Calculations on WAg<sub>2</sub>Ni<sub>2</sub> (#12) (-1% (001) biaxial strain) with r²SCAN yield a density of states within about 0.2 eV of the Fermi level of 0.387 states/eV per atom.
Calculations on β-MoB with PET-MAD-S 1.6 (machine-learned potential) yield a volume of 10.3 Å³/atom. As measured, MoB (I41/amd) has a volume of 10.23 Å³/atom (diffraction).
Calculations on Sr<sub>2</sub>CdPd<sub>4</sub>Sb<sub>3</sub> (#115) with GGA-PBEsol yield a volume of 22.5 Å³/atom.
With r²SCAN, we obtain for ZrCoZn<sub>5</sub> (#123) (-0.8% (001) biaxial strain) a density of states within about 0.2 eV of the Fermi level of 0.630 states/eV per atom, an energy relative to the unstrained cell of 0.856 meV/atom and a mean in-plane stress, positive in tension of -0.508 GPa.
Calculations on YCr<sub>2</sub>AlO<sub>6</sub> (#146) with GGA-PBEsol (remark: without LO-TO splitting) yield a top optical phonon of 652 cm-1.
With r²SCAN, we obtain for WRuCoAl<sub>9</sub> (#146) a theoretical band gap of 0.00 eV.
With HISS, we obtain for YPd<sub>5</sub>Al<sub>4</sub> (#123) (-0.75% [100] uniaxial strain) a volume of 15.4 Å³/atom.
Calculations on Cd<sub>4</sub>CuO<sub>5</sub> (#87) with r²SCAN yield a density of states within about 0.2 eV of the Fermi level of 0.100 states/eV per atom, a spin polarisation near the Fermi level of -89.88 % and a largest spin moment on one atom of 0.648 μB.